DFT results

CdI2-type nickel ditelluride, ε_biax = +2% in the (0001) plane / LDA / theoretical band gap 0.0 eV; vs experimental value: unstrained NiTe2 (P-3m1): band gap 0 eV (a metal, no gap)
trigonal NbSSe (space group P3m1, no. 156) / HSE03 / theoretical band gap 0.0 eV
macedonite (lead titanate), ε_biax = +3% in the (001) plane / r2SCANh / theoretical band gap 2.7 eV
wurtzite ZnO (space group P63mc) / HSEsol / theoretical band gap 2.3 eV; vs experimental value: band gap 3.37 eV (wurtzite, bulk)
MoZrN2 (space group P4/mmm) / revTPSS / theoretical band gap 0.0 eV
rhombohedral Lu3GaO6 (lutetium gallium oxide) (space group R3, no. 146), in the unit cell of In3GaO6 / HSE06 / theoretical band gap 5.8 eV
rhombohedral VTaC2 (vanadium tantalum carbide) (space group R-3m, no. 166), ε_biax = -0.5% in the (0001) plane / PBE / theoretical band gap 0.0 eV
orthorhombic CZTSe (space group Ama2, no. 40) / LDA / theoretical band gap 0.0 eV; vs experimental value: Cu2ZnSnSe4 (I-4): band gap 1.0 eV (direct)
trigonal ordered In0.5Ga0.5N (space group P3m1, no. 156) / PBE / theoretical band gap 0.4 eV; vs experimental value: In0.5Ga0.5N (alloy, wurtzite, P63mc): band gap 1.75 eV (film, 295 K, optical absorption)
trigonal Cu7GeSi (space group P3m1, no. 156), in the unit cell of Co7GeSi / WC / theoretical band gap 0.0 eV
cubic NiHgF3 (nickel mercury fluoride) (space group Pm-3m, no. 221), ↑↓↑↓ spin stacking of (111) planes / HSE06 / theoretical band gap 0.0 eV
Fe2SbPSe6, nanosheet, under an in-plane biaxial strain of +6% / r2SCAN+rVV10 / theoretical band gap 0.5 eV
2H-silicon carbide (space group P6_3mc, no. 186) / GW (G0W0 from PBE) / theoretical band gap 3.2 eV; vs experimental value: band gap 3.2 eV (2H)
hexagonal GaB5N3As3 (space group P-6m2, no. 187) / GFN1-xTB (tight binding) (remark: doubtful: it relaxed to a cell whose proportions differ from the given one's by over 8%) / theoretical band gap 0.0 eV
LaCuOS (space group P4/nmm) / PBE0 / theoretical band gap 3.6 eV; vs experimental value: band gap 3.1 eV (ZrCuSiAs type, direct)
hexagonal TiCoGe (titanium cobalt germanide) (space group P-62m, no. 189) / PBE / theoretical band gap 0.0 eV